{"compound": "vanadia (V2O5)", "space_group": "P-1", "system": "+2% strain along [100], no Poisson relaxation", "method": "HSE06+D3(BJ)", "theoretical band gap [eV]": 3.6, "measured": "unstrained V2O5 (Pmmn): band gap = 2.23 eV"}
{"compound": "rhombohedral germanium monotelluride", "method": "DFT-HSE06", "theoretical band gap [eV]": 0.9, "measured": "optical gap = 0.8 eV (crystalline, approximate absorption edge, probably Burstein-shifted above the true gap)"}
{"compound": "SiP", "space_group": "R-3m", "system": "at 3 GPa", "method": "revPBE0", "theoretical band gap [eV]": 1.2, "measured": "SiP (Cmc21) at ambient pressure: band gap = 1.71 eV"}
{"compound": "TaV2W2Mo", "space_group": "Amm2", "method": "DFT-HSE06", "theoretical band gap [eV]": 0.0}